Computed values

chalcopyrite zinc tin arsenide [I-42d, No. 122], -1.6% uniaxial strain along [001] / GGA-PBEsol (remark: doubtful: differences from other cells or methods may come from unequal k-meshes, smearings or other settings; without LO-TO splitting) / maximum zone-center phonon frequency (no LO-TO splitting) 239 cm⁻¹
CaLaPd2As2 [P-3m1], +3.6% uniaxial strain along [11-20], other dimensions held / r²SCAN (remark: without LO-TO splitting) / maximum zone-center phonon frequency (no LO-TO splitting) 200 cm⁻¹
cadmium metagermanate ilmenite / r²SCAN+D3(BJ)-ATM (remark: without LO-TO splitting) / maximum zone-center phonon frequency (no LO-TO splitting) 709 cm⁻¹
sodium tin iodide NaSnI$_3$ [Cmc2$_1$, No. 36] / rVV10 (remark: without LO-TO splitting) / maximum zone-center phonon frequency (no LO-TO splitting) 158 cm⁻¹
magnesium manganese mercury telluride MgMn$_2$Hg$_2$Te$_5$ [Imm2, No. 44] / HSE (remark: not the ground state; without LO-TO splitting) / maximum zone-center phonon frequency (no LO-TO splitting) 269 cm⁻¹
Sn$_3$TeSe$_5$ [R3, No. 146], -1.5% biaxial strain in the (0001) plane / r²SCAN+rVV10 (remark: without LO-TO splitting) / maximum zone-center phonon frequency (no LO-TO splitting) 248 cm⁻¹
half-Heusler TiPtGe [F-43m], +3% biaxial strain in the (110) plane, other dimensions held / r²SCAN (remark: without LO-TO splitting) / maximum zone-center phonon frequency (no LO-TO splitting) 225 cm⁻¹
intermetallic AgTaNb$_2$W$_4$ [C2/m, No. 12] / PET-OMat-S (machine-learned potential) (remark: without LO-TO splitting) / maximum zone-center phonon frequency (no LO-TO splitting) 260 cm⁻¹
NaMg2AlS4 [I-42m] / GGA-PBEsol (remark: without LO-TO splitting) / maximum zone-center phonon frequency (no LO-TO splitting) 438 cm⁻¹
intermetallic MoCo$_2$ [Immm, No. 71] / PET-OMat-S (machine-learned potential) (remark: without LO-TO splitting) / maximum zone-center phonon frequency (no LO-TO splitting) 215 cm⁻¹
Sc2GaP [Cmcm] / GGA-PBEsol (remark: without LO-TO splitting) / maximum zone-center phonon frequency (no LO-TO splitting) 376 cm⁻¹
intermetallic TiW$_2$Ru [Immm, No. 71] / PET-MAD-S 1.6 (machine-learned potential) (remark: without LO-TO splitting) / maximum zone-center phonon frequency (no LO-TO splitting) 278 cm⁻¹
NiAgIn4 [P4/mmm] / BLYP (remark: without LO-TO splitting) / maximum zone-center phonon frequency (no LO-TO splitting) 146 cm⁻¹
intermetallic Rh$_2$ZnIn [P4/mmm, No. 123] / HSE (remark: without LO-TO splitting) / maximum zone-center phonon frequency (no LO-TO splitting) 212 cm⁻¹
beta1-Cu$_3$Al / AM05 (remark: without LO-TO splitting) / maximum zone-center phonon frequency (no LO-TO splitting) 301 cm⁻¹
CaTiN2 [I-42d], on the lattice of CaSnN2 / r²SCAN (remark: without LO-TO splitting) / maximum zone-center phonon frequency (no LO-TO splitting) 752 cm⁻¹
intermetallic ScAgPdIn [F-43m, No. 216] / MACE-MPA-0 (machine-learned potential) (remark: without LO-TO splitting) / maximum zone-center phonon frequency (no LO-TO splitting) 178 cm⁻¹
sodium metaborate (NaBO$_2$) [Cmc2$_1$, No. 36], +1.5% uniaxial strain along [010] / PET-OMat-S+D3(BJ) (machine-learned potential) (remark: doubtful: it relaxed to a cell whose proportions differ from the given one's by over 8%; without LO-TO splitting) / maximum zone-center phonon frequency (no LO-TO splitting) 1432 cm⁻¹
stannite Cu$_2$ZnSiTe$_4$ [I-42m, No. 121], at 6 GPa / optB88-vdW (remark: without LO-TO splitting) / maximum zone-center phonon frequency (no LO-TO splitting) 365 cm⁻¹
manganese cobalt arsenide MnCo$_5$As [P4/mmm, No. 123] / r²SCAN (remark: doubtful: it relaxed to a cell whose proportions differ from the given one's by over 8%; without LO-TO splitting) / maximum zone-center phonon frequency (no LO-TO splitting) 293 cm⁻¹
Lu3AgO6 [P2/m] / MACE-MPA-0 (machine-learned potential) (remark: without LO-TO splitting) / maximum zone-center phonon frequency (no LO-TO splitting) 648 cm⁻¹
CdMg$_5$S$_4$Te$_2$ [P3m1, No. 156] / r²SCAN (remark: without LO-TO splitting) / maximum zone-center phonon frequency (no LO-TO splitting) 386 cm⁻¹
wurtzite boron phosphide [P6$_3$mc, No. 186], +2.25% biaxial strain in the (11-20) plane, other dimensions held / GGA-PBEsol (remark: without LO-TO splitting) / maximum zone-center phonon frequency (no LO-TO splitting) 787 cm⁻¹; vs experiment: unstrained BP (zinc blende, F-43m): highest zone-centre phonon 794 cm⁻¹ (300 K, Raman scattering)
PtNO$_2$F$_6$ [Cmmm, No. 65] / HSE06+D3(BJ) (remark: doubtful: it relaxed to a cell whose proportions differ from the given one's by over 8%; without LO-TO splitting) / maximum zone-center phonon frequency (no LO-TO splitting) 2520 cm⁻¹